First-principles data

When AgCu₂Al₃O₆ (C2/m) (-1% equibiaxial strain in (001)) is calculated with DFT-PBEsol, the lattice constant a is 14.08 Å, the lattice constant b is 2.833 Å, the lattice constant c is 6.731 Å, the density is 5.608 g/cm³, the mean distance to the nearest neighbour is 1.886 Å and the shortest distance from Al to its first shell of neighbours is 1.867 Å. We ran MACE-MPA-0 (machine-learned potential) on ordered Ta₀.₅Nb₀.₅Si (R3̄m) and found that its formation energy is -0.15 eV/atom. When Pb₂Bi₂Se₅ (P3̄m1) (+1% equibiaxial strain in (0001)) is calculated with rev-vdW-DF2, the lattice constant a is 4.289 Å, the lattice constant c is 16.57 Å, the density is 7.719 g/cm³, the mean distance to the nearest neighbour is 2.989 Å, the shortest distance from Pb to its first shell of neighbours is 3.065 Å and the longest distance from Pb to its first shell of neighbours is 3.076 Å. In experiments on unstrained Pb2Bi2Se5 (Pb2Bi2Se5 type, P-3m1), a = 4.22, c = 16.42 Å. We ran RPBE on Co₃PdB₂ (Fmm2) (uniaxial strain ∥ [001]: +3%, transverse dimensions constant) and found that its net magnetic moment is 0.59 μB/atom. When ScInGaN3 (P-3m1) is calculated with DFT-PBE, the volume is 11.4 Å³/atom. We ran PET-OMat-S (machine-learned potential) on In₄Ga₂P₃As₃ (Cm) and found that its volume is 26.0 Å³/atom. When Cs₂PbGeBr₆ (Fm3̄m) is calculated with DFT-PBEsol, the volume is 36.4 Å³/atom. When SnGe₂SiO₈ (C2/m) is calculated with DFT-PBEsol (remark: without LO-TO splitting), the highest zone-center phonon frequency is 816 cm-1. We ran WC on MgAg₂ (Cmcm) (remark: doubtful: it relaxed to a cell whose proportions differ from the given one's by over 8%; without LO-TO splitting) and found that its highest zone-center phonon frequency is 265 cm-1. When LuScTa2O8 (P2) (-2.25% biaxial strain in the (001) plane, other dimensions held) is calculated with DFT-PBE, the theoretical band gap is 4.24 eV. We ran DFT-PBE on ordered Hf₀.₅Zr₀.₅Se₂ (P2₁/m) (ε_[100] = -3%, uniaxial) and found that its mean electron effective mass is 0.38 m_e. We ran PET-MAD-S 1.6 (machine-learned potential) on cubic SrTiO3 (Pm-3m) (-1% uniaxial strain along [110]) and found that its energy relative to the unstrained cell is 1.060 meV/atom and its uniaxial stress, positive in tension is -2.866 GPa. When Ta₃Al₅ (Pmmm) (+2% equibiaxial strain in (001)) is calculated with DFT-PBE, the density of states within about 0.2 eV of the Fermi level is 0.554 states/eV per atom, the energy relative to the unstrained cell is 8.184 meV/atom and the mean in-plane stress, positive in tension is 3.681 GPa. We ran PET-OMat-S (machine-learned potential) on wurtzite Si₀.₅Ge₀.₅ (P6₃mc) and found that its energy relative to the Pm structure is 12.64 meV/atom. We ran DFT-PBE on Sr6Ru2ZnO12 (C2/m) (+2.25% biaxial strain in the (001) plane, other dimensions held) and found that its energy relative to the unstrained cell is 9.900 meV/atom and its mean in-plane stress, positive in tension is 4.973 GPa. When Mg₂AgPt (Fm3̄m) (under an applied pressure of 8 GPa) is calculated with PET-OMAD-S (machine-learned potential), the lowest optical phonon at the zone centre (negative if imaginary) is 109.3 cm⁻¹. We ran MACE-MPA-0 (machine-learned potential) on 2H delafossite CuAlO₂ and found that its volume is 10.3 Å³/atom. Experiment gives it a volume of 9.99 Å³/atom (diffraction). We ran DFT-r2SCAN on Fe₄AsPCl₂ (P4mm) (non-spin-polarized) and found that its density of states within about 0.4 eV of the Fermi level is 0.708 states/eV per atom. When KBa₂Ta₃O₉ (P3̄m1) is calculated with DFT-PBEsol, the formation energy is -2.97 eV/atom. We ran DFT-r2SCAN on ordered Hf₁.₅Ti₀.₅N (Amm2) (ε_[001] = +2.4%, uniaxial) and found that its density of states within about 0.2 eV of the Fermi level is 0.410 states/eV per atom. When TiInP2 (P4/mmm) is calculated with SevenNet-l3i5 (machine-learned potential), the bulk modulus is 92 GPa. We ran DFT-PBEsol on Cu₂O (Pn3̄m) (applied [001]–[110] shear of +2.25%) (remark: doubtful) and found that its shear stress is 0.083 GPa. When alpha-GeSe (Pnma) (+1.5% uniaxial strain along [001], other dimensions held) is calculated with rev-vdW-DF2, the hole mass (harmonic mean over directions) is 0.377 m_e. We ran DFT-PBEsol on ordered AlAs₀.₅Sb₀.₅ (F4̄3m) (-0.5% equibiaxial strain in (001)) and found that its hole mass (harmonic mean over directions) is 0.185 m_e, its energy relative to the unstrained cell is 0.394 meV/atom and its mean in-plane stress, positive in tension is -0.461 GPa.